Simulation summary

Within r2SCAN, C4H12I4N2 in P-1 (at 4 GPa) (remark: without LO-TO splitting) is found to have a highest zone-center phonon of 3244 cm⁻¹.
Within r2SCAN, Zn2CdS3 in Cmc21 (remark: without LO-TO splitting) is found to have a highest zone-center phonon of 328 cm⁻¹.
Pb2HfTiO6 in P4/mmm was studied in MACE-MPA-0 (machine-learned potential) (remark: without LO-TO splitting), where its highest zone-center phonon equals 718 cm⁻¹.
Within MACE-MPA-0 (machine-learned potential), Al3Ga3N4Sb2 in P3m1 (remark: without LO-TO splitting) is found to have a highest zone-center phonon of 664 cm⁻¹.
LuSiO in R-3m was studied in MACE-MPA-0 (machine-learned potential) (remark: without LO-TO splitting), where its highest zone-center phonon equals 458 cm⁻¹.
Within PET-OMat-S (machine-learned potential), Pb7La3 in Cmmm (remark: without LO-TO splitting) is found to have a highest zone-center phonon of 120 cm⁻¹.
Na2YScTe4 in P2/m was studied in MACE-MPA-0 (machine-learned potential) (remark: without LO-TO splitting), where its highest zone-center phonon equals 208 cm⁻¹.
Within MACE-MPA-0 (machine-learned potential), Ti3Se in Cmcm (remark: without LO-TO splitting) is found to have a highest zone-center phonon of 232 cm⁻¹.
Ru5Sc4Y in P4/mmm was studied in MACE-MPA-0 (machine-learned potential) (remark: without LO-TO splitting), where its highest zone-center phonon equals 255 cm⁻¹.
Within PET-OMat-S (machine-learned potential), Ir2PtSi2 in P-3m1 (remark: without LO-TO splitting) is found to have a highest zone-center phonon of 358 cm⁻¹.
Within EAM (force field), Ni6CuW in P4/mmm (remark: without LO-TO splitting) is found to have a highest zone-center phonon of 310 cm⁻¹.
Within PET-MAD-S 1.6 (machine-learned potential), Pb5SiC4 in Cm (remark: without LO-TO splitting) is found to have a highest zone-center phonon of 1826 cm⁻¹.
In2ZnS2TeSe in P1 was studied in SevenNet-l3i5 (machine-learned potential) (remark: without LO-TO splitting), where its highest zone-center phonon equals 285 cm⁻¹.
AgW in Pm-3m (at 3 GPa) was studied in PBEsol (remark: without LO-TO splitting), where its highest zone-center phonon equals 164 cm⁻¹.
CS2 in P42/mnm (at 1 GPa) was studied in r2SCAN+D3(BJ) (remark: without LO-TO splitting), where its highest zone-center phonon equals 1542 cm⁻¹. Measurements on CS2 (Cmce) at ambient pressure find a highest zone-centre phonon of 1530 cm⁻¹ (ATR infrared).
ZnCu2CrN in P4/mmm was studied in PBEsol (remark: without LO-TO splitting), where its highest zone-center phonon equals 610 cm⁻¹.
U2KTe6 in Immm was studied in MACE-MPA-0 (machine-learned potential) (remark: without LO-TO splitting), where its highest zone-center phonon equals 145 cm⁻¹.
Mn2CoPt2Ni in P4mm was studied in PBEsol (remark: not the ground state; without LO-TO splitting), where its highest zone-center phonon equals 257 cm⁻¹.
Within PET-MAD-S 1.6 (machine-learned potential), Hg2Cd3S4Se in Imm2 (remark: without LO-TO splitting) is found to have a highest zone-center phonon of 244 cm⁻¹.
MnGeS4 in C2/m was studied in rVV10 (remark: without LO-TO splitting), where its highest zone-center phonon equals 341 cm⁻¹.
CrNb6 in C2/m was studied in PET-OMat-S (machine-learned potential) (remark: without LO-TO splitting), where its highest zone-center phonon equals 225 cm⁻¹.
Within SevenNet-l3i5 (machine-learned potential), Zn5CoFe4 in P4/mmm (remark: without LO-TO splitting) is found to have a highest zone-center phonon of 274 cm⁻¹.
TiZrHf2N4 in Pmmm was studied in PET-OMat-S (machine-learned potential) (remark: without LO-TO splitting), where its highest zone-center phonon equals 544 cm⁻¹.
NbIrLaO6 in P-31c was studied in SevenNet-l3i5 (machine-learned potential) (remark: without LO-TO splitting), where its highest zone-center phonon equals 652 cm⁻¹.
Zn2AuGaSe4 in Amm2 was studied in MACE-MPA-0 (machine-learned potential) (remark: without LO-TO splitting), where its highest zone-center phonon equals 231 cm⁻¹.
Within PBEsol, RhCo4Ti3 in R-3m (remark: without LO-TO splitting) is found to have a highest zone-center phonon of 337 cm⁻¹.
Within PBEsol, Sc4GaC2Pb in P-6m2 (remark: without LO-TO splitting) is found to have a highest zone-center phonon of 564 cm⁻¹.
Lu2GaSi2 in Immm was studied in PET-OMat-S (machine-learned potential) (remark: without LO-TO splitting), where its highest zone-center phonon equals 398 cm⁻¹.
Within HISS, CuIrO4 in Cmmm (remark: doubtful; without LO-TO splitting) is found to have a highest zone-center phonon of 843 cm⁻¹.
TaMn2S4 in C2/m was studied in SevenNet-0 (machine-learned potential) (remark: without LO-TO splitting), where its highest zone-center phonon equals 368 cm⁻¹.
Au2InSb in P4/mmm was studied in SevenNet-l3i5 (machine-learned potential) (remark: without LO-TO splitting), where its highest zone-center phonon equals 118 cm⁻¹.
NbTaN in P4/nmm was studied in PET-OMat-S (machine-learned potential) (remark: without LO-TO splitting), where its highest zone-center phonon equals 576 cm⁻¹.